DFT results

## YScGeO5 (C2/c, No. 15)
DFT-PBEsol results
mean atomic volume: 12.5 Å³/atom

## AgSr2LaSe4 (P2/m, No. 10)
PET-OMat-S (machine-learned potential) results
remark: without LO-TO splitting
ω_max(Γ): 168 cm^-1

## NbCoPdSi2 (I-4m2, No. 119)
DFT-PBEsol results
v_t (polycrystal): 3.211 km/s
Debye temperature from elastic constants: 448.3 K

## Mg2Al2Se3Te2 (P-3m1, No. 164)
PBEsol+D3 results
computed bandgap: 1.80 eV

## zinc-blende gallium(III) arsenide (F-43m, No. 216), uniaxially strained by +1.2% along [111]
PET-OMat-S+D3(BJ) (machine-learned potential) results
remark: without LO-TO splitting
ω_max(Γ): 262 cm^-1
lab value: unstrained GaAs (F-43m): highest zone-centre phonon 269 cm⁻¹ (far-infrared ellipsometry)

## Ti3Mo5 (Amm2, No. 38)
PET-OMat-S (machine-learned potential) results
remark: without LO-TO splitting
ω_max(Γ): 268 cm^-1

## Mg2SnGeP4 (I-4, No. 82)
DFT-PBEsol results
isotropically averaged refractive index n(λ → ∞): 3.102

## ordered Mg0.75Cd0.25S (P-43m, No. 215)
HSEsol results
computed bandgap: 3.73 eV

## β-strontium carbodiimide (R-3m, No. 166), at 2 gigapascals
PET-OMat-S (machine-learned potential) results
average lattice thermal conductivity at 300 K: 8.253 W/m·K
κ_ph(300 K) perpendicular to the c axis: 8.394 W/m·K
κ_L along the c axis at 300 K: 7.969 W/m·K
directionally averaged lattice thermal conductivity at 300 K without isotope scattering: 8.283 W/m·K

## TaSn2S2Se4 (P3m1, No. 156)
r²SCAN+rVV10 results
elastic stiffness c33: 33.71 GPa
elastic stiffness c44: 9.90 GPa
Poisson's ratio from the Hill-averaged bulk and shear moduli: 0.243

## SrHe2TiF6 (Fm-3m, No. 225)
DFT (LDA) results
static dielectric constant: 5.9

## Na2AgCuTe2 (P-6m2, No. 187)
mBEEF results
direction-averaged hole mass m_h (harmonic mean): 0.140 mₑ